First-principles data

The (11-20) surface of RbLiPdF6 [P312] (7.9 Å film) was studied in BEEF-vdW, where its calculated Eg (direct) equals 0.159 eV.

Within HSE06, a (100)-oriented ordered Cs₀.₅Li₀.₅CuBr₂ surface [#23] (9.8 Å thin film) is found to have a calculated Eg (direct) of 4.039 eV.

Ge2STe [P21/m] was studied in LDA, where its calculated Eg (direct) equals 0.719 eV.

a (110)-oriented LaPSe surface [#62] (10.3 Å thin film) was studied in HSE06, where its calculated Eg (direct) equals 1.091 eV.

a (010)-oriented YbBr₂ surface [#61] (13.5 Å thin film) was studied in HISS, where its calculated Eg (direct) equals 3.915 eV.

Within PBEsol, a (101̄1)-oriented Mg₂SrAs₂ surface [#164] (6.8 Å thin film) is found to have a calculated Eg (direct) of 1.531 eV.

Within r²SCAN+rVV10, GaCuOS [#14] is found to have a calculated Eg (direct) of 0.562 eV.

Within HISS, the (010) surface of HgZn4SeTe4 [Cm] (6.4 Å film) is found to have a calculated Eg (direct) of 2.680 eV.

Within r²SCAN+D3(BJ), a free-standing 2D crystal of RhSbS₃ [#11] (1L nanosheet) is found to have a calculated Eg (direct) of 0.755 eV.

a (110)-oriented ZnPb₃STe₃ surface [#38] (10.3 Å thin film) was studied in HSEsol, where its calculated Eg (direct) equals 1.580 eV.

Within HSE06, a (001)-oriented PbTe₂ surface [#58] (9.5 Å thin film) is found to have a calculated Eg (direct) of 1.181 eV.

a (112̄0)-oriented CdTlSbBr₆ surface [#149] (7.1 Å thin film) was studied in HSE06, where its calculated Eg (direct) equals 4.101 eV.

Within HSE06, Na4CdAs2 [R-3m] is found to have a calculated Eg (direct) of 1.215 eV.

a (010)-oriented SnPb₄Se₂Te₃ surface [#8] (8.9 Å thin film) was studied in HSEsol, where its calculated Eg (direct) equals 1.469 eV.

Within HSE06, YBa₂O₃F [#129] is found to have a calculated Eg (direct) of 4.941 eV.

Zn₂MgSSe₂ [#119] was studied in HSE06, where its calculated Eg (direct) equals 2.958 eV and its orientationally averaged effective hole mass (harmonic average) equals 0.401 mₑ.

The (100) surface of Cs2CuAuCl2Br4 [I4/mmm] (7.5 Å film) was studied in r2SCAN, where its calculated Eg (direct) equals 1.189 eV.

Pb₂AcNaS₄ [#139] was studied in HSEsol, where its calculated Eg (direct) equals 1.316 eV and its orientationally averaged effective hole mass (harmonic average) equals 0.158 mₑ.

Within vdW-DF3-opt2, BeZnSn2As4 [I-4] is found to have a calculated Eg (direct) of 0.318 eV.

a (112̄0)-oriented CdTlSbCl₆ surface [#149] (10.2 Å thin film) was studied in HSE06, where its calculated Eg (direct) equals 4.339 eV.

Within N12-SX, a (100)-oriented SnPb₄SSe₄ surface [#87] (4.8 Å thin film) is found to have a calculated Eg (direct) of 0.889 eV.

Within HISS, a (010)-oriented InScYN₃ surface [#59] (4.7 Å thin film) is found to have a calculated Eg (direct) of 3.043 eV.

Within LAK, a (101̄0)-oriented MgCsBr₃ surface [#194] (13.1 Å thin film) is found to have a calculated Eg (direct) of 5.052 eV.

Within HSE06, a (100)-oriented MgCa₂Se₃ surface [#71] (4.0 Å thin film) is found to have a calculated Eg (direct) of 3.249 eV.

Within WC, the (100) surface of Rb3AuI2 [I4/mmm] (10.2 Å film) is found to have a calculated Eg (direct) of 2.971 eV.

Within r²SCAN+D3(BJ), a (010)-oriented ZrCaO₃ surface [#63] (10.3 Å thin film) is found to have a calculated Eg (direct) of 2.241 eV.

a (100)-oriented SnGe₅ surface [#36] (12.3 Å film with H-terminated surfaces) was studied in HSE06, where its calculated Eg (direct) equals 1.511 eV.

A free-standing 2D crystal of ordered MoS₁.₅Te₀.₅ [#10] (N = 3 layers) was studied in N12-SX, where its calculated Eg (direct) equals 1.846 eV.

Cd₂Cu₂Ba₂S₅ [#12] was studied in HSE06, where its calculated Eg (direct) equals 2.159 eV. When it is measured, the band gap is 2.21 eV (UV-vis diffuse reflectance).

The (11-20) surface of Mg2SeTe [R3m] (19.7 Å film) was studied in revTPSS, where its calculated Eg (direct) equals 2.367 eV.

a (112̄0)-oriented ordered GaP₀.₂As₀.₆Sb₀.₂ surface [#160] (6.1 Å thin film) was studied in HISS, where its calculated Eg (direct) equals 1.088 eV.

a (111)-oriented Mg₂C surface [#225] (9.4 Å thin film) was studied in HSE12s, where its calculated Eg (direct) equals 1.176 eV.